Within HSE, Pd(Cu) in Ga3Cu2Ca (P6/mmm) (substitution level 1/12) is found to have a N(E) within ~0.4 eV of E_F of 0.230 states/eV per atom.
Al9NbTi2 (Immm) was studied in PET-MAD-S 1.6 (machine-learned potential), where its incompressibility equals 106 GPa.
Within r²SCAN, Ba2N2F (C2/c) is found to have a computed band gap E_g of 0.00 eV.
Within GGA-PBEsol, the (10-10) surface of ThPtAl (P-62m) (6.2 Å film) is found to have a surface energy γ of 1.70 J/m².
Va(Se)^{0} in a sheet of BSe (periodic cell with 36 atoms) was studied in r²SCAN, where its ionization energy equals 4.61 eV.
H(i)^{0} in ZnAgHf (I4mm) (periodic cell with 27 atoms) was studied in SCAN+rVV10, where its N(E) within ~0.4 eV of E_F equals 0.640 states/eV per atom.
BiHgBaRb(110) surface (F-43m) (11.9 Å thick film) was studied in MS-PBEl, where its ionization energy equals 2.63 eV.
Ga(Al)^{0} in AlGaS2Se (Cm) (periodic cell with 30 atoms) was studied in HSE, where its computed widest DOS gap near the Fermi level E_F equals 2.821 eV and its computed ε(lowest unoccupied) − ε(highest occupied) equals 2.821 eV.
Co2ZnO4 (Fd-3m) was studied in HSE, where its computed widest DOS gap near the Fermi level E_F equals 3.293 eV and its computed ε(lowest unoccupied) − ε(highest occupied) equals 3.293 eV. In experiments on Co2ZnO4 (Fd-3m), the optical gap is 2.26 eV (film, optical transmission).
Within HSE, S(O) in AuFe3O (Cmcm) (substitution level 1/6) is found to have a ΔE_sub of 2.60 eV.
Al2GaNiPd2Hf3 (Amm2) was studied in PET-OMat-S (machine-learned potential) (remark: without LO-TO splitting), where its maximum zone-center phonon frequency (no LO-TO splitting) equals 293 cm-1.
Within GGA-PBEsol, P(Te) in RhGeTe (Pbca) (substitution level 1/8) (remark: doubtful) is found to have a ΔE_sub of 0.86 eV.
Within LDA, GaZnTiZr(100) surface (I-4m2) (4.1 Å thick film) is found to have a N(E) within ~0.2 eV of E_F of 1.910 states/eV per atom.
Within r²SCAN, a neutral Si interstitial in SnSi4 (Imma) (50-atom cell, Si-rich) (remark: doubtful) is found to have a formation enthalpy of 3.65 eV.
La4PoTe3 (Pm-3m) was studied in GGA-PBEsol, where its N(E) within ~0.4 eV of E_F equals 0.677 states/eV per atom, its maximum zone-centre vibrational frequency of the computational cell equals 150.4 cm-1 and its mixing energy relative to LaPo and LaTe in the Fm-3m structure equals 6.102 meV/atom.
CrTiP8 (C2) was studied in MACE-MPA-0 (machine-learned potential), where its Voigt–Reuss–Hill shear modulus equals 50.34 GPa, its E_Hill equals 128.1 GPa, its maximum zone-centre vibrational frequency of the computational cell equals 432.8 cm-1, its mixing energy relative to CrP4 and TiP4 in the C2/c structure equals 26.05 meV/atom, its ν_H equals 0.272 and its speed of sound (longitudinal, polycrystalline) equals 6.621 km s⁻¹.
Cr(Ti) in LiNbO3-type TiZnO3 (R3c) (substitution level 1/8) was studied in vdW-DF2 (remark: doubtful: it includes the strain energy of another functional's geometry), where its ΔE_sub equals 4.06 eV.
Within r²SCAN+SOC, Ga(Al) (8-fold site) in Al3AgCo (P3m1) (substitution level 1/18) is found to have a ΔE_sub of 0.26 eV.
In(i)^{0} in InRuZr6 (R-3) (32-atom host supercell, chemical potentials taken from the elemental phases) was studied in rMS-RPBEl (remark: doubtful: it includes the strain energy of another functional's geometry), where its formation enthalpy equals 1.23 eV.
Within PET-OMat-S (machine-learned potential), TaSiC2(010) surface (Cm) (6.5 Å thick film) is found to have a surface energy γ of 1.69 J/m².
Within MACE-MPA-0 (machine-learned potential), As(N) (site 1 of 4) in TaSr2N3 (C2/c) (substitution level 1/12) is found to have a ΔE_sub of 1.84 eV.
Y3PTe2(10-10) surface (P-3m1) (7.1 Å thick film) was studied in r²SCAN+SOC, where its work function Φ equals 3.54 eV.
Within GGA-PBEsol, Bi(Nb) (site 2 of 2) in TiNb2SiC4 (P3m1) (substitution level 1/8) is found to have a N(E) within ~0.4 eV of E_F of 0.404 states/eV per atom.
Within HSE, Va(Cd)^{0} (site 2 of 2) in Cd2BeMgTe4 (Cm) (48-atom host supercell, chemical potentials taken from the elemental phases) (remark: doubtful: it includes the strain energy of another functional's geometry) is found to have a formation enthalpy of 3.17 eV.
A neutral P vacancy (next to 3 Al and 1 Ga) in GaAl3P2As2 (R3m) (32-atom cell, from the pure elements) was studied in AM05 (remark: doubtful: it includes the strain energy of another functional's geometry), where its formation enthalpy equals 3.85 eV.
Within vdW-DF3-opt2, Co2Y7Te2 (Imm2) is found to have a N(E) within ~0.4 eV of E_F of 0.933 states/eV per atom.
Within HISS, a vanadium-for-Nb substitution (site 1 of 2) in MoWNb2Se8 (P3m1) (substitution level 1/8) is found to have a cell spin magnetic moment of 5.967 Bohr magnetons and a maximum local spin moment of 1.956 Bohr magnetons.
AgPdSrAs2(100) surface (P4/nmm) (6.6 Å thick film) was studied in vdW-DF (remark: doubtful: it includes the strain energy of another functional's geometry), where its surface energy γ equals 0.78 J/m².
Within BLYP, Co(Pd) (next to 4 Pd, 3 Zn and 4 Zr) in AlZnPd4Zr2 (P-3m1) (substitution level 1/16) is found to have a N(E) within ~0.4 eV of E_F of 0.595 states/eV per atom.
Va(Hf)^{0} in Ir2MnHf (Fm-3m) (periodic cell with 32 atoms) was studied in r²SCAN, where its N(E) within ~0.4 eV of E_F equals 0.415 states/eV per atom, its spin polarization around the Fermi energy equals 53.43 %, its cell spin magnetic moment equals 37.74 Bohr magnetons and its maximum local spin moment equals 4.130 Bohr magnetons.
IrSr2O3(100) surface (Immm) (7.3 Å thick film) was studied in BEEF-vdW, where its N(E) within ~0.2 eV of E_F equals 0.478 states/eV per atom.
Within r²SCAN, Ni6Co3Cu2Al (Immm) is found to have a total magnetic moment per atom of 0.67 Bohr magnetons per atom.